Compound & Space group & Case & Theory & Remark & Result & measured \\
\hline
Fe$_2$Se$_3$O$_9$ & P6$_3$/m & neutral interstitial O, periodic cell with 28 atoms & r2SCAN meta-GGA & not the ground state & largest host-atom relaxation distance 0.156 Å & - \\
α-cristobalite GeO2 & P41212 & - & MACE-MPA-0 (machine-learned potential) & - & average volume per atom 16.1 Å³ per atom & GeO2 (P42/mnm): volume 9.22 Å³/atom (diffraction) \\
Mo$_2$AlC MAX phase & - & neutral Al-site vacancy, supercell size: 32 atoms, reference: pure elements & MACE-MPA-0 (machine-learned potential) & - & formation energy 2.41 eV & - \\
Sr$_2$ZrTiO$_6$ & I4/m & (1 0 0) slab, t$_{film}$ = 11.4 Å & GGA-PBE & - & EA 3.05 eV & - \\
ordered Si$_{0.5}$Ge$_{0.375}$Sn$_{0.125}$ & Pm & neutral interstitial Si, +0.75% biaxial strain in the (100) plane of the ordered structure, 32-atom supercell & r2SCAN meta-GGA & doubtful & net spin magnetisation per cell 0.370 μB; largest single-site spin moment (m$_{max}$) 0.047 μB & - \\
Al$_2$O$_3$ (aluminum oxide) & P3$_1$21 & (0001) slab, t$_{film}$ = 5.5 Å & GGA-PBEsol & - & mean nearest-neighbor separation 1.697 Å; separation of the film's two opposite outermost atomic planes 3.929 Å; min. internuclear distance 1.670 Å & - \\
SrGa$_2$Al$_2$ & Imm2 & neutral interstitial Ga, periodic cell with 25 atoms & GGA-PBEsol & - & density of electronic states g(E) within roughly 0.4 eV on either side of the Fermi level 0.308 states/eV per atom & - \\
CdZnSeTe & R3m & - & GGA-PBE & - & calculated maximum gap around the Fermi energy 0.967 eV; calculated energy separation between the highest filled and lowest empty states 0.967 eV & - \\
Ru2PtNi & P3m1 & - & PET-OMat-S (machine-learned potential) & without LO-TO splitting & ω$_{max}$(Γ) 271 1/cm & - \\
gamma-yttrium pyrosilicate & P2$_1$/c & (0 1 0) slab, t$_{film}$ = 10.8 Å & GGA-PBEsol & - & E$_{surf}$ 1.09 J m⁻² & - \\
orthorhombic strontium fluoride & - & (0 1 0) slab, t$_{film}$ = 3.8 Å & HSE06@PBE & - & EA 1.28 eV & - \\
FeCoB$_2$ & Pmn2$_1$ & - & r2SCAN meta-GGA & doubtful: it includes the strain energy of another functional's geometry & ΔE$_f$ -0.25 eV atom⁻¹ & - \\
InGaAl2N4 & I-4 & (100) surface, 11.3 Å film & r2SCAN meta-GGA & - & calculated minimum direct band gap 0.804 eV & - \\
CuMgZnGaS$_4$ & I$\bar{4}$ & - & SevenNet-0 (machine-learned potential) & - & bulk modulus K 66 GPa & - \\
Ag$_2$InGaTe$_4$ & I$\bar{4}$ & Ga-site Ge, 1 of 4 replaced & DFT-LDA & doubtful & net spin magnetisation per cell 0.448 μB; largest single-site spin moment (m$_{max}$) 0.058 μB & - \\
TiPtGe2 & Pmn21 & (100) surface, 5.5 Å film & GGA-PBEsol & - & density of electronic states g(E) within roughly 0.2 eV on either side of the Fermi level 0.642 states/eV per atom & - \\